Formula	Symmetry	Case	experiment	Functional	Remark	Result
SnWO$_5$	I4mm	at 3 GPa	-	PBE	doubtful	hole effective mass (harmonic mean over directions) 1.553 m₀
ordered W$_{0.25}$Mo$_{0.75}$N	P6$_3$mc	-	-	r2SCAN	-	mean density of states in a window of roughly ±0.4 eV centred on E$_F$ 0.381 states/eV per atom
WVSi2	Pmm2	-	-	PBEsol+SOC	doubtful	average v$_F$ 3.278 10⁵ m/s
ordered GaP$_{0.2}$As$_{0.8}$	R3m	+2% biaxial strain parallel to (0001), zero out-of-plane strain	-	PBE	-	E(ε) − E(0) 8.414 meV/atom; avg. in-plane stress (+ = tension) 2.923 GPa
ordered Mg$_{0.5}$Zn$_{0.5}$O	Cm	-1.2% axial strain in the [010] direction	-	PBEsol	doubtful	hole effective mass (harmonic mean over directions) 0.843 m₀
HgZnSeTe	R3m	keeping the CdZnSeTe lattice	-	MACE-MPA-0+D3(BJ) (machine-learned potential)	without LO-TO splitting	highest optical phonon frequency at Γ 174 cm^-1
MgPb	P4/mmm	-	-	LDA	doubtful; without LO-TO splitting	highest optical phonon frequency at Γ 184 cm^-1
Ge2SbScTe5	P3m1	on the lattice of Ge2SbAlTe5	-	HSEsol	-	calculated min. direct gap 0.609 eV
GaInO3	R-3	on the lattice of ScInO3	unstrained GaInO3 (β-Ga2O3 type, C2/m): band gap = 3.3 eV (approximate)	mBJ	-	calculated min. direct gap 3.141 eV
Mg$_2$Zn$_4$S$_5$Se	P3m1	-	-	PBE	-	formation enthalpy -0.96 eV per atom
Li2SiO3	Cmc21	-2.4% biaxial strain in the (001) plane	Li2SiO3 (Cmc21): a = 9.36, b = 5.395, c = 4.675 Å (diffraction, on the paper's own axes); unstrained Li2SiO3 (Cmc21): density = 2.52 g/cm³ (298 K)	r2SCAN	-	a 9.135 Å; lattice constant b 5.229 Å; unit cell dimension c 4.721 Å; density ρ 2.650 g cm⁻³; mean nearest-neighbour distance 1.702 Å; d$_{min}$(O–first shell) 1.590 Å
WS$_2$ (tungsten disulfide)	-	freestanding sheet	-	PBEsol	-	calculated E$_g$ 1.94 eV
SnSi2O6	C222	+3% biaxial strain in the (100) plane	-	MACE-MPA-0 (machine-learned potential)	-	E(ε) − E(0) 11.43 meV/atom; avg. in-plane stress (+ = tension) 3.634 GPa
gamma-GaSe	R3m	+2% biaxial strain in the (0001) plane	unstrained GaSe (R3m): band gap = 2.0 eV	LDA	-	calculated E$_g$ 0.28 eV
In$_3$AsSb$_2$	Imm2	-	-	PBE	-	formation enthalpy -0.16 eV per atom
V2Rh2Pd	Cmcm	-	-	PBE	-	formation enthalpy -0.28 eV per atom